Compound & Symmetry & System & Functional & Remark & Result & experiment \\
\hline
Ti$_4$C$_3$N & Pm-3m & - & LDA & - & near-Fermi-level density of states (DOS, window half-width ≈ 0.2 eV) 0.224 states/eV per atom & - \\
Pb$_3$NbZr$_2$O$_9$ & Cmmm & under 12 GPa & SevenNet-l3i5 (machine-learned potential) & - & volume per atom 13.7 A^3/atom & - \\
ordered In$_{0.5}$Ga$_{0.5}$Te & R3m & - & PBE+D3(BJ) & - & volume per atom 32.3 A^3/atom & - \\
ordered W$_{0.25}$Mo$_{0.75}$ & P2/m & (001) in-plane biaxial strain of +3% & SCAN & - & near-Fermi-level density of states (DOS, window half-width ≈ 0.2 eV) 0.536 states/eV per atom & - \\
Si$_2$CGe & Pmn2$_1$ & - & PBE+D3 & doubtful: it includes the strain energy of another functional's geometry & E$_{form}$ 0.17 eV atom⁻¹ & - \\
ordered In$_{0.5}$Al$_{0.5}$Bi & R-3m & - & PET-OMAD-S (machine-learned potential) & without LO-TO splitting & maximum zone-center phonon frequency (no LO-TO splitting) 182 cm⁻¹ & - \\
ScCo$_4$Si & P-6m2 & +2.4% biaxial strain in (0001), no Poisson relaxation & PBE & - & net spin moment 0.72 Bohr magnetons per atom & - \\
AlBNP & P3m1 & - & PBE+SOC & - & calculated E$_g$^dir 1.286 eV & - \\
4H-SiC & - & (11-20) in-plane biaxial strain of +0.8% & HSE06 & - & calculated E$_g$^dir 4.341 eV & unstrained SiC (3C, F-43m): smallest direct gap = 6.0 eV (298 K) \\
YSc$_2$InN$_4$ & R-3m & uniaxial strain ∥ [0001]: -3.6% & PBEsol & - & low-frequency dielectric constant 46.8 & - \\
MgV$_2$O$_6$ & C2/m & uniaxial strain ∥ [100]: -0.8% & PET-MAD-S 1.6 (machine-learned potential) & - & strain energy per atom 0.154 meV atom⁻¹; axial stress under uniaxial loading (tensile positive) -0.499 GPa & - \\
Ag$_2$NiSn & Fm-3m & lattice fixed to that of Cu$_2$NiSn & PBE & - & average distance from each atom to its closest neighbor 2.634 Å; average distance from the Ag site to its 8 nearest neighbors 2.634 Å & - \\
Li$_3$AgC$_2$O$_6$ & C2/m & under 12 GPa & PBE & doubtful & conduction-band effective mass 1.05 mₑ & - \\
ordered Ga$_{0.5}$Al$_{0.5}$P$_{0.75}$As$_{0.25}$ & R3m & - & PBEsol & - & E$_{form}$ -0.46 eV atom⁻¹ & - \\
Ti$_2$CoCu & P4/mmm & uniaxial strain ∥ [100]: -2% & EAM (force field) & - & strain energy per atom 0.627 meV atom⁻¹; axial stress under uniaxial loading (tensile positive) -0.612 GPa & - \\
In$_2$S$_3$ & Cc & - & PBEsol & - & average distance from the In site to its 4 nearest neighbors 2.514 Å & - \\
cubic perovskite PbSnO$_3$ & Pm-3m & - & PBE & doubtful & calculated bandgap energy 1.00 eV & PbSnO3 (Fd-3m): band gap = 2.8 eV (powder, UV-vis diffuse reflectance) \\
Sc$_2$In$_2$Al$_3$N$_7$ & Cm & -2.25% biaxial strain in (001), no Poisson relaxation & PBEsol & - & strain energy per atom 18.84 meV atom⁻¹; direction-averaged in-plane stress σ$_{ip}$ (positive for tension) -13.24 GPa & - \\
ordered Cd$_{0.5}$Zn$_{0.5}$S & P3m1 & lattice fixed to that of CdZnSe$_2$ & MACE-MPA-0 (machine-learned potential) & - & Hill shear modulus 18.25 GPa; polycrystalline Young's modulus (Hill) 44.05 GPa; c$_{11}$ 48.81 GPa; c$_{12}$ 16.92 GPa; c$_{13}$ 7.07 GPa; c$_{33}$ 66.24 GPa & - \\
NbNO & I4$_1$md & (001) in-plane biaxial strain of +1.5% & PBEsol & - & volume per atom 13.0 A^3/atom & unstrained NbNO (P21/c): volume = 10.65 Å³/atom (diffraction) \\
Pb2HgCl6 & I4/mmm & - & SevenNet-0 (machine-learned potential) & - & E$_{form}$ -0.85 eV atom⁻¹ & - \\
monoclinic WP$_2$ & - & - & PET-OMat-S (machine-learned potential) & - & volume per atom 14.9 A^3/atom & volume = 14.60 Å³/atom (diffraction) \\
ordered MoS$_{1.5}$Se$_{0.5}$ & R3m & (0001) in-plane biaxial strain of -3% & GFN1-xTB (tight binding) & doubtful: it relaxed to a cell whose proportions differ from the given one's by over 8% & volume per atom 17.3 A^3/atom & - \\
InAlGa2N3P & Pm & -2% biaxial strain in the (001) plane & r²SCAN & doubtful: the gap is so narrow that the bands may be crossed or inverted & calculated E$_g$^dir 0.015 eV & - \\
RuW$_7$ & Im-3m & uniaxial strain ∥ [111]: +1.6% & PBEsol & - & lattice parameter a 6.291 Å; ρ$_{calc}$ 18.52 g/cm^3; average distance from each atom to its closest neighbor 2.712 Å; shortest W–neighbor distance in the first coordination shell 2.712 Å; d$_{max}$ from W to its first coordination shell 2.761 Å; avg. transverse strain ε$_T$ -0.460 % & - \\
Hf2IrAgSn2 & R3m & -1.6% uniaxial strain along [1-100] & LDA & - & volume per atom 20.6 A^3/atom & - \\
MnFe3Ge8 & C222 & - & PET-OMat-S (machine-learned potential) & - & volume per atom 14.6 A^3/atom & - \\
CoPtPdZn & Pmm2 & (100) in-plane biaxial strain of +2% & optB88-vdW & - & net spin moment 0.58 Bohr magnetons per atom & - \\
CoF$_2$ & P4$_2$/mnm & - & PBE+U & - & volume per atom 12.0 A^3/atom & volume = 11.69 Å³/atom (diffraction) \\
tetragonal PbTiO3 & P4mm & - & r²SCAN & - & lattice parameter a 3.867 Å; ρ$_{calc}$ 7.713 g/cm^3; average distance from each atom to its closest neighbor 1.994 Å & a = 3.904, c = 4.151 Å (tetragonal), density = 7.9 g/cm³ (single crystal) \\
γ-Si3N4 & Fd-3m & - & PBE & - & calculated bandgap energy 3.37 eV & band gap = 4.8 eV (cubic spinel, powder, soft X-ray absorption and emission spectroscopy) \\
BaPbNb2O6 & P4/mmm & P4/mmm order with 33% unlike pairs & r²SCAN & - & ρ$_{calc}$ 7.664 g/cm^3; average distance from each atom to its closest neighbor 2.203 Å & - \\